Relaxed structures from a DFT study of β-Ga2O3 (C2/m) with Bi on 1.67% of the Ga sites (6.3×10²⁰ cm⁻³); periodic array of neutral dopants, site beside 6 O, at the undoped r2SCAN lattice

They can include metastable forms, forms that only their symmetry keeps from distorting, and reference structures, such as a clean host or a free molecule. Many lattices were held, and may come from another functional.

A doped cell (1 Bi, 59 Ga and 90 O atoms), relaxed in r2SCAN on the undoped crystal's lattice:
150
Lattice="7.5168 7.5993 -5.6385 7.5168 -7.5993 -5.6385 -10.8679 0 -5.6456" pbc="T T T"
Ga 4.858 -0.004 -15.249
O 1.578 -0.005 -14.712
O 5.331 -0.009 -13.483
Ga 2.05 3.03 -12.955
Ga 2.055 -3.035 -12.942
Ga 2.055 -0.005 -12.942
O 3.06 -1.52 -12.673
O 9.199 -0.008 -12.659
O 3.049 1.513 -12.667
Ga -1.136 -3.033 -12.327
Ga 4.96 -1.52 -12.323
Ga -1.136 -0.007 -12.327
Ga 11.107 -0.002 -12.336
Ga 4.957 1.51 -12.331
Ga -1.122 3.011 -12.302
O 0.74 -3.035 -11.625
O 6.864 -1.52 -11.639
O 0.74 -0.005 -11.625
O 12.985 -0.004 -11.6
O 6.871 1.481 -11.638
O 0.746 3.024 -11.615
O -1.308 -4.551 -10.921
O 4.801 -3.029 -10.938
O -1.311 -1.52 -10.932
O 10.939 -1.52 -10.944
O 4.801 -0.011 -10.938
O -1.308 1.511 -10.921
O 10.939 1.514 -10.922
O 4.787 3.003 -10.942
O -1.333 4.572 -10.924
Ga 6.707 -3.009 -10.25
Ga 6.707 -0.031 -10.25
Ga 0.576 -4.555 -10.222
Ga 0.573 -1.52 -10.233
Ga 12.812 -1.52 -10.216
Ga 0.576 1.516 -10.222
Ga 12.81 1.518 -10.224
Ga 6.705 2.94 -10.248
Ga 0.552 4.554 -10.232
O -3.65 6.079 -9.952
O -3.665 -6.092 -9.905
O 2.477 -4.553 -9.895
O -3.633 -3.038 -9.913
O 8.619 -3.03 -9.906
O 2.476 -1.52 -9.902
O -3.633 -0.002 -9.913
O 8.619 -0.009 -9.906
O 2.477 1.513 -9.895
O -3.665 3.052 -9.905
O 8.636 3.055 -9.87
O 2.45 4.531 -9.897
Ga 3.484 -6.071 -9.615
Ga -2.658 -4.575 -9.637
Ga 3.479 -3.036 -9.622
Ga -2.632 -1.52 -9.618
Ga 9.625 -1.52 -9.616
Ga 3.479 -0.004 -9.622
Ga -2.658 1.536 -9.637
Ga 9.612 1.509 -9.61
Ga 3.484 3.031 -9.615
Ga -2.659 4.564 -9.611
Ga 3.387 6.079 -9.634
O 0.185 -6.075 -9.07
O -5.94 -4.551 -9.094
O 6.35 -4.485 -9.08
O 0.205 -3.036 -9.079
O -5.931 -1.52 -9.106
O 6.334 -1.52 -9.08
O 0.205 -0.004 -9.079
O 6.35 1.446 -9.08
O -5.94 1.512 -9.094
O 0.185 3.036 -9.07
O -5.939 4.564 -9.073
O 0.203 6.079 -9.076
O 6.196 4.226 -8.91
O -2.214 -4.585 -7.864
O 3.947 -3.032 -7.851
O 3.947 -0.008 -7.851
O -2.214 1.545 -7.864
O 3.966 6.079 -7.878
O 3.907 -6.072 -7.833
O 10.108 -4.547 -7.839
O -2.161 -1.52 -7.845
O 10.104 -1.52 -7.844
O 10.108 1.507 -7.839
O 3.907 3.032 -7.833
O 10.144 4.53 -7.782
O -2.185 4.569 -7.845
Ga 0.693 -6.082 -7.307
Ga 6.833 -4.548 -7.315
Ga 0.686 -3.06 -7.313
Ga -5.463 -1.52 -7.323
Ga 6.827 -1.52 -7.316
Ga 0.686 0.02 -7.313
Ga -5.467 1.53 -7.316
Ga 6.833 1.508 -7.315
Ga 0.693 3.042 -7.307
Ga 0.679 6.079 -7.307
Ga 6.825 4.488 -7.211
O 7.789 6.079 -7.151
O -4.474 -3.049 -7.057
O -4.474 0.01 -7.057
O 7.857 -6.039 -6.961
O 1.69 -4.566 -7.008
O 7.83 -3.031 -7.016
O 1.65 -1.52 -6.984
O 7.83 -0.009 -7.016
O 1.69 1.527 -7.008
O -4.468 3.047 -7.028
O 7.857 2.999 -6.961
O 1.682 4.568 -7.021
Ga 3.603 -4.56 -6.693
Ga -2.572 -3.064 -6.718
Ga -8.662 -1.52 -6.69
Ga 3.586 -1.52 -6.693
Ga -2.572 0.024 -6.718
Ga -8.638 1.549 -6.663
Ga 3.603 1.52 -6.693
Ga -2.56 3.05 -6.693
Ga 3.59 4.562 -6.698
O -0.682 -3.207 -6.061
O -0.682 0.167 -6.061
O 5.505 -4.58 -6.007
O -6.772 -1.52 -5.985
O 5.498 -1.52 -6.01
O -6.771 1.535 -5.976
O 5.505 1.54 -6.007
O -0.646 3.078 -6
O 5.469 4.564 -5.961
O -2.875 -1.52 -5.377
O 3.484 -3.075 -5.323
O -8.85 -0.013 -5.286
O 3.484 0.036 -5.323
O -2.73 1.557 -5.304
O 3.422 3.045 -5.283
Ga 5.349 -3.041 -4.622
Ga -6.964 0.005 -4.593
Ga 5.349 0.001 -4.622
Ga -0.812 1.62 -4.609
Ga 5.293 3.042 -4.586
Bi -0.768 -1.52 -4.407
O -5.067 0.029 -4.258
O 1.443 -1.52 -4.215
O 1.119 1.505 -4.232
Ga 2.095 3.051 -3.971
Ga 2.26 -3.109 -3.932
Ga 2.26 0.069 -3.932
O -1.321 0.334 -3.272
O 2.627 0.03 -2.143
Ga -0.692 0.071 -1.573
